Computed values

Crystal  Symmetry  Case  Functional  Remark  Result  experimental value
Cs5Mn3O6  I-42d, tetragonal  -  PBE+U  -  lattice constant a 9.028 Å; lattice constant c 16.65 Å  -
Cd4SSeTe2  P3m1, trigonal  -  LDA  -  formation energy -0.42 eV/atom  -
Mg4ZnO5  I4/m  +1% biaxial strain in the (001) plane  PBEsol  -  strain normal to the (001) plane -0.704 %  -
GeBi2S2Te2  -  2D form, biaxial strain ε∥ = +1%  RPBE  doubtful  electron affinity 5.16 eV  -
Li2TaNbO6  R3  -  PBE  -  hole mass (harmonic mean over directions) 1.814 m_e  -
SrNiCd  Pnma, orthorhombic  -  PBE  -  magnetic moment 0.00 μB/atom  -
Mg6SeTe5  Cm, monoclinic  -  PET-MAD-S 1.6 (machine-learned potential)  -  shear modulus (Hill average) 13.92 GPa; Young's modulus (Hill average) 37.12 GPa; Poisson's ratio (Hill average) 0.334; longitudinal speed of sound in a polycrystal 3.889 km/s; transverse speed of sound in a polycrystal 1.942 km/s; elastic Debye temperature 203.6 K  -
GeBiSbTe4  I-4m2, tetragonal  -  MACE-MPA-0 (machine-learned potential)  -  formation energy -0.07 eV/atom  -
ScGe2SbTe5  P3m1, trigonal  +1% (0001) biaxial strain  rev-vdW-DF2  -  energy relative to the unstrained cell 1.393 meV/atom; mean in-plane stress, positive in tension 0.790 GPa  -
InAlO3  P63/mmc, hexagonal  +2% biaxial strain parallel to (10-10), zero out-of-plane strain  PBE  -  lowest optical phonon at the zone centre (negative if imaginary) 86.30 cm⁻¹  -
SnSi5C6  C2, monoclinic  at 15 GPa  HSE06@PBE  -  calculated smallest direct gap 2.347 eV  -
YTaSe2Te2  P-6m2, hexagonal  in the YVSe2Te2 lattice  PBE+D3(BJ)  -  density of states within about 0.4 eV of the Fermi level 0.728 states/eV per atom  -
GeSi2O6  C222, orthorhombic  -1.5% (001) biaxial strain  PBEsol  -  volume 14.5 Å³/atom  -
NbW2Ge6  C222  -  PET-MAD-S 1.6 (machine-learned potential)  -  volume 15.3 Å³/atom  -
HfZrSe4  I-4m2, tetragonal  uniaxial strain ε = -1.5% along [001]  PBE  -  volume 26.7 Å³/atom  -
Sc3AlO6  R3, rhombohedral  -  MACE-MPA-0 (machine-learned potential)  without LO-TO splitting  highest zone-center phonon 642 cm-1  -
Zn4SnSiO8  I-4, tetragonal  -  PBEsol  -  volume 12.4 Å³/atom  -
Li4PbSe2I2  P4/mmm, tetragonal  uniaxial strain ε = +2.4% along [100]  PBE  -  lattice constant c 11.41 Å; density 4.178 g/cm³; mean distance to the nearest neighbour 2.706 Å; shortest distance from I to its first shell of neighbours 3.059 Å; longest distance from I to its first shell of neighbours 3.357 Å; mean transverse strain -0.736 %  -
MgCd3S4  R3m  +2.4% uniaxial strain along [0001]  PBEsol  doubtful: the differences between the cells may be largely numerical noise or rounding  hole mass (harmonic mean over directions) 0.380 m_e  -
ScPb2SbS6  Fm-3m, cubic  -  PBEsol  -  density of states within about 0.2 eV of the Fermi level 0.353 states/eV per atom  -
cubic strontium titanium oxide  -  -  PBE+D2  -  lowest optical phonon at the zone centre (negative if imaginary) -115.1 cm⁻¹; mean electronic relative permittivity 6.266; long-wavelength refractive index (mean over directions) 2.503; birefringence (extraordinary less ordinary index) 0.000  electronic permittivity 5.1 (cubic perovskite, single crystal, ellipsometry), refractive index 2.3853 (at 640 nm); SrTiO3 (phase not stated): size of the birefringence 0.0024 (single crystal, fully 18O-substituted, approximate low-temperature maximum, under 1.40 kV/cm along [110], rotating analyzer)
Zn6SSe3Te2  P3m1, trigonal  -  GLLB-SC  -  hole mass (harmonic mean over directions) 0.267 m_e  -
elemental silver  -  -  WC  doubtful  density of states within about 0.2 eV of the Fermi level 0.277 states/eV per atom  -
ZnBi  Pbca, orthorhombic  +4.5% (001) biaxial strain  PET-MAD-S 1.6 (machine-learned potential)  -  energy relative to the unstrained cell 22.65 meV/atom; mean in-plane stress, positive in tension 2.828 GPa  -